C$_3$H$_3$BrN$_2$O$_3$ (P2$_1$/m, No. 11), under 6 GPa
functional: HSE06+D3
lattice parameter a: 6.167 Å
lattice parameter b: 5.658 Å
c-axis lattice parameter: 6.767 Å
density ρ: 2.846 g cm⁻³
average nearest-neighbor distance: 1.265 Å
shortest center-to-vertex distance in the Br coordination polyhedron: 1.819 Å

IrGe4 (P3121), -4.5% biaxial strain in the (0001) plane
functional: r²SCAN
lattice parameter a: 5.955 Å
c-axis lattice parameter: 8.032 Å
density ρ: 9.751 g cm⁻³
average nearest-neighbor distance: 2.502 Å
shortest center-to-vertex distance in the Ir coordination polyhedron: 2.480 Å
maximum first-shell Ir–neighbour separation r$_{max}$: 2.555 Å
experiment: unstrained IrGe4 (P3121): a = 6.209, c = 7.779 Å (single crystal, 300 K, X-ray diffraction)

KTaN$_2$ (Fd-3m, No. 227)
functional: r²SCAN
lattice parameter a: 8.851 Å
density ρ: 4.753 g cm⁻³
average nearest-neighbor distance: 2.355 Å

chalcopyrite CdSiAs2 (I-42d)
functional: HSE06
lattice parameter a: 5.913 Å
c-axis lattice parameter: 10.95 Å
density ρ: 5.037 g cm⁻³
average nearest-neighbor distance: 2.435 Å
shortest center-to-vertex distance in the As coordination polyhedron: 2.363 Å
maximum first-shell As–neighbour separation r$_{max}$: 2.651 Å
experiment: a = 5.884, c = 10.882 Å (chalcopyrite, 298 K), density 5.117 g/cm³ (chalcopyrite, X-ray)

Ag$_2$ZnSnS$_3$Te (Cm, No. 8), Cm ordering, 100% unlike pairs
functional: r²SCAN
lattice parameter a: 8.161 Å
lattice parameter b: 7.839 Å
c-axis lattice parameter: 7.425 Å
density ρ: 5.216 g cm⁻³
average nearest-neighbor distance: 2.448 Å

Rh$_3$Zn$_2$Sb (P-3m1, No. 164)
functional: r²SCAN
lattice parameter a: 4.347 Å
c-axis lattice parameter: 5.329 Å
density ρ: 10.68 g cm⁻³
average nearest-neighbor distance: 2.594 Å
shortest center-to-vertex distance in the Sb coordination polyhedron: 2.648 Å
maximum first-shell Sb–neighbour separation r$_{max}$: 2.665 Å

Ni$_3$CuInBi (P-6m2, No. 187)
functional: r²SCAN
lattice parameter a: 4.389 Å
c-axis lattice parameter: 5.319 Å
density ρ: 10.54 g cm⁻³
average nearest-neighbor distance: 2.541 Å

La$_2$Ni$_4$ZnGa$_3$ (P-4m2, No. 115), under uniaxial strain of +1.2% in the [110] direction
functional: r²SCAN
lattice parameter a: 4.225 Å
c-axis lattice parameter: 9.675 Å
density ρ: 7.570 g cm⁻³
average nearest-neighbor distance: 2.573 Å
shortest center-to-vertex distance in the Zn coordination polyhedron: 2.458 Å
maximum first-shell Zn–neighbour separation r$_{max}$: 2.458 Å

ordered Mo$_{0.5}$W$_{0.5}$Pt$_2$ (C2/m, No. 12), -0.8% biaxial strain parallel to (100)
functional: r²SCAN
lattice parameter a: 4.850 Å
lattice parameter b: 8.247 Å
c-axis lattice parameter: 4.791 Å
density ρ: 19.52 g cm⁻³
average nearest-neighbor distance: 2.715 Å
shortest center-to-vertex distance in the Pt coordination polyhedron: 2.695 Å

Bi$_2$WO$_6$ (C2/m, No. 12), under uniaxial strain of -1.5% in the [010] direction
functional: r²SCAN
lattice parameter a: 16.33 Å
lattice parameter b: 3.761 Å
c-axis lattice parameter: 8.299 Å
density ρ: 9.297 g cm⁻³
average nearest-neighbor distance: 2.051 Å
shortest center-to-vertex distance in the W coordination polyhedron: 1.779 Å
experiment: unstrained Bi2WO6 (Pca21): density 9.5 g/cm³

TaVGe (Imma), -1.6% uniaxial strain along [100]
functional: r²SCAN
lattice parameter a: 4.863 Å
lattice parameter b: 5.195 Å
c-axis lattice parameter: 7.069 Å
density ρ: 11.33 g cm⁻³
average nearest-neighbor distance: 2.611 Å
shortest center-to-vertex distance in the Ge coordination polyhedron: 2.508 Å

CaMgSb (I4/mmm, No. 139), under uniaxial strain of -1% in the [001] direction
functional: r²SCAN
lattice parameter a: 4.468 Å
c-axis lattice parameter: 15.98 Å
density ρ: 3.877 g cm⁻³
average nearest-neighbor distance: 3.115 Å
shortest center-to-vertex distance in the Sb coordination polyhedron: 3.072 Å
maximum first-shell Sb–neighbour separation r$_{max}$: 3.210 Å

trirutile CuTa$_2$O$_6$
functional: r²SCAN
lattice parameter a: 4.774 Å
c-axis lattice parameter: 9.037 Å
density ρ: 8.409 g cm⁻³
average nearest-neighbor distance: 1.989 Å

KNaTa$_2$O$_6$ (Amm2, No. 38)
functional: PBEsol
lattice parameter a: 7.937 Å
lattice parameter b: 5.614 Å
c-axis lattice parameter: 5.614 Å
density ρ: 6.903 g cm⁻³
average nearest-neighbor distance: 2.140 Å
shortest center-to-vertex distance in the K coordination polyhedron: 2.803 Å

SnSi$_5$C$_6$ (R3, No. 146), under uniaxial strain of -1% in the [0001] direction
functional: r²SCAN
lattice parameter a: 5.472 Å
c-axis lattice parameter: 15.38 Å
density ρ: 4.138 g cm⁻³
average nearest-neighbor distance: 1.900 Å
shortest center-to-vertex distance in the Si coordination polyhedron: 1.857 Å
maximum first-shell Si–neighbour separation r$_{max}$: 1.956 Å

Sc$_3$Fe$_2$Co$_6$Ni (R-3m, No. 166)
functional: PBEsol
lattice parameter a: 4.751 Å
c-axis lattice parameter: 23.47 Å
density ρ: 7.154 g cm⁻³
average nearest-neighbor distance: 2.451 Å

Ga$_4$Al$_3$InAs$_6$Sb$_2$ (Cm, No. 8)
functional: HSE06
lattice parameter a: 14.32 Å
lattice parameter b: 8.274 Å
c-axis lattice parameter: 8.272 Å
density ρ: 4.839 g cm⁻³
average nearest-neighbor distance: 2.506 Å
β angle of the conventional unit cell: 125.2 deg

Mo$_2$Ni (I4/mcm, No. 140), +1.6% biaxial strain parallel to (001)
functional: r²SCAN
lattice parameter a: 6.017 Å
c-axis lattice parameter: 4.709 Å
density ρ: 9.764 g cm⁻³
average nearest-neighbor distance: 2.499 Å
shortest center-to-vertex distance in the Mo coordination polyhedron: 2.571 Å
maximum first-shell Mo–neighbour separation r$_{max}$: 2.585 Å

MnO3Cl (Cmc21), at 6 GPa
functional: HSE06+D3
lattice parameter a: 6.454 Å
lattice parameter b: 9.541 Å
c-axis lattice parameter: 4.592 Å
density ρ: 3.251 g cm⁻³
average nearest-neighbor distance: 1.650 Å
shortest center-to-vertex distance in the Cl coordination polyhedron: 2.049 Å
experiment: MnO3Cl (Cmc21): a = 7.154, b = 10.083, c = 5.009 Å (single crystal, single-crystal X-ray diffraction, on the paper's own axes)

PtPdSi2 (P21/m), -2% biaxial strain in the (100) plane
functional: r²SCAN
lattice parameter a: 5.696 Å
lattice parameter b: 3.489 Å
c-axis lattice parameter: 5.904 Å
density ρ: 10.12 g cm⁻³
average nearest-neighbor distance: 2.425 Å
shortest center-to-vertex distance in the Pd coordination polyhedron: 2.429 Å

Sr2CaBr6 (C2/m)
functional: HSE06+D3
lattice parameter a: 17.50 Å
lattice parameter b: 4.538 Å
c-axis lattice parameter: 7.853 Å
density ρ: 3.701 g cm⁻³
average nearest-neighbor distance: 2.971 Å
β angle of the conventional unit cell: 91.50 deg

Ta5VRhNi (Pmm2)
functional: PBEsol
lattice parameter a: 5.037 Å
lattice parameter b: 5.054 Å
c-axis lattice parameter: 4.957 Å
density ρ: 14.70 g cm⁻³
average nearest-neighbor distance: 2.567 Å

ScHfSb (P4/nmm, No. 129)
functional: r²SCAN
lattice parameter a: 4.203 Å
c-axis lattice parameter: 7.763 Å
density ρ: 8.358 g cm⁻³
average nearest-neighbor distance: 2.957 Å

LaPt$_4$CuGa$_2$ (C2/m, No. 12)
functional: r²SCAN
lattice parameter a: 7.376 Å
lattice parameter b: 4.253 Å
c-axis lattice parameter: 9.238 Å
density ρ: 13.35 g cm⁻³
average nearest-neighbor distance: 2.625 Å
β angle of the conventional unit cell: 105.5 deg